Computed values

Formula & Space group & Case & Theory & Remark & Result & measured \\
\hline
rutile GeO2 & - & (001) facet, 7.3 Å film & GGA-PBE & - & VBM depth below vacuum 7.1 eV & - \\
RuCoSi2 & P21, no. 4 & (100) facet, 9.2 Å film & GGA-PBE & - & mean nearest-neighbour distance 2.317 Å; film thickness measured between the outermost atomic centers 8.009 Å; shortest interatomic contact 2.300 Å & - \\
V2AlO4 & Imma & Ti substituting for V (6-fold site), 1 in 8 & r²SCAN & - & density of states within about 0.4 eV of the Fermi energy 0.249 states/eV per atom; spin polarization near EF 98.68 %; total magnetic moment per cell 19 Bohr magnetons; maximum atom-resolved spin moment 2.399 Bohr magnetons & - \\
2H-WTe2 & - & nanosheet, 1 layer & optB88-vdW & - & VBM depth below vacuum 4.9 eV & - \\
VNbSe4 & Cmmm, no. 65 & - & GGA-PBEsol & - & magnetic moment per atom 0.1 μ_B/atom & - \\
Ga3Al2Sb5 & R3m, no. 160 & (11-20) facet, 4.4 Å film & SevenNet-0 (machine-learned potential) & - & surface energy γ 0.3 J/m² & - \\
vacancy-ordered double perovskite Cs2TiCl6 & - & - & PET-MAD-S 1.6 (machine-learned potential) & - & cell volume per atom 30 Å³ per atom & volume = 29.64 Å³/atom (diffraction) \\
GeSi2N4 & P21/m, no. 11 & (010) facet, 4.4 Å film & DFT-LDA & - & electron affinity (EA) 5.7 eV & - \\
Bi2Sb2Se3Te3 & P-1, no. 2 & neutral Bi_Te center (3-fold site), 30-atom cell, from the pure elements & MACE-MPA-0+D3(BJ) (machine-learned potential) & - & E_form 0.4 eV & - \\
WC-type NbN & P-6m2 & (11-20) surface, 5.9 Å film & PW91 & doubtful: it includes the strain energy of another functional's geometry & surface energy γ 2.8 J/m² & - \\
CuCrS2 & R3m, no. 160 & (11-20) facet, 6.9 Å film & GGA-PBEsol & - & mean nearest-neighbour distance 2.226 Å; film thickness measured between the outermost atomic centers 5.467 Å; shortest interatomic contact 2.171 Å & - \\
BiSbSeTe2 & Cm, no. 8 & - & r²SCAN & - & cell volume per atom 33 Å³ per atom & - \\
TiO2 & Pnma, no. 62 & (010) facet, 9.4 Å film & PBE+rVV10L & - & VBM depth below vacuum 7.3 eV & TiO2 (phase not stated): ionisation energy = 7.3 eV \\
Si4Ge3C & P-42m & neutral Ge vacancy (site 2 of 2), under -3% of biaxial strain in the (001) plane, 32-atom cell, from the pure elements & MACE-MPA-0 (machine-learned potential) & - & E_form 0.6 eV & - \\
MgO & Fm-3m & (001) surface, 6.3 Å film & HSE06@PBE & - & electron affinity (EA) 1.4 eV & MgO (Fm-3m): electron affinity = 1 eV \\
SnSi5C6 & P3m1, no. 156 & neutral Si_C center (site 5 of 6), 48-atom cell, from the pure elements & GGA-PBEsol & - & E_form 3.7 eV & - \\
ZrAgCu4 & F-43m, no. 216 & - & GGA-PBEsol & - & lattice constant a 6.905 Å & a = 6.96 Å (polycrystal, X-ray powder diffraction) \\
Ge3Si3N8 & P31c, no. 159 & Al_Si center, 1 in 6 & GGA-PBE & - & lattice constant a 8.090 Å; lattice parameter c 5.840 Å; ⟨dNN⟩ (dopant site, 4-fold coordination) 1.855 Å; relative change in mean atomic volume 1.840 % & - \\
BiSeI & Pnma & (010) surface, 6.3 Å film & GGA-PBEsol & - & VBM depth below vacuum 5.4 eV & BiSeI (Pnma): ionisation energy = 6.3 eV (approximate; BiOI contamination observed on sample surface) \\
Sn6TeSSe10 & - & sheet & PET-OMat-S (machine-learned potential) & - & E_mix (reference: Sn3SSe5 and Sn3TeSe5 sheets of the same type) 0.315 meV per atom & - \\
Al7P3As2Sb2 & R3m, no. 160 & neutral V_Sb center (site 1 of 2), 56-atom cell & optB88-vdW & - & maximum atom-resolved spin moment 0.207 Bohr magnetons & - \\
Mo2S3Se & C2/m, no. 12 & nanosheet, 1 layer & GLLB-SC & - & calculated VBM–CBM gap 2.3 eV & Mo2S3Se (alloy, P63/mmc): optical gap = 1.79 eV (1 layer, photoluminescence) \\
PtBiTe & P213, no. 198 & Cl_Te center, 1 in 8 & SCAN & - & density of states within about 0.4 eV of the Fermi energy 0.415 states/eV per atom & - \\
BiSbIBr5 & - & nanosheet & HSE & doubtful & electron affinity (EA) 4.2 eV & - \\